DFT results

3R-tungsten disulphide in R3m, 2D sheet, 5L
functional: vdW-DF-cx
remark: doubtful
ionisation energy: 5.2 eV
experiment: WS2 (R3m): ionisation energy 5.74 eV (film, 1 layer)

wurtzite zinc sulphide(112̄0) in P6₃mc, 3.8-Å-thick slab
functional: DFT-HSE06
ionisation energy: 7.0 eV
experiment: ZnS (phase not stated): ionisation energy 7.5 eV

ZrO2 in P42/nmc, (100) surface, 9.1 Å film
functional: revPBE
ionisation energy: 4.9 eV

ZnMg₅O₆(100) in C2/m, 19.0-Å-thick slab
functional: DFT-PBEsol
ionisation energy: 5.0 eV

Ga₃Te₂Se, 2D sheet
functional: revPBE
ionisation energy: 5.0 eV

defect stannite zinc indium selenide(101) in I4̄2m, 5.2-Å-thick slab
functional: HSE06@PBE
ionisation energy: 6.8 eV

epsilon-gallium(II) telluride in P6̄m2, 2D sheet, 3L
functional: DFT-HSE06
ionisation energy: 5.0 eV
experiment: GaTe (C2/m): ionisation energy 4.95 eV

YCrO₃ (yttrium chromite) in Pnma, (100) surface plane, 11.2-Å-thick slab
functional: DFT (LDA)
remark: not the ground state
ionisation energy: 4.4 eV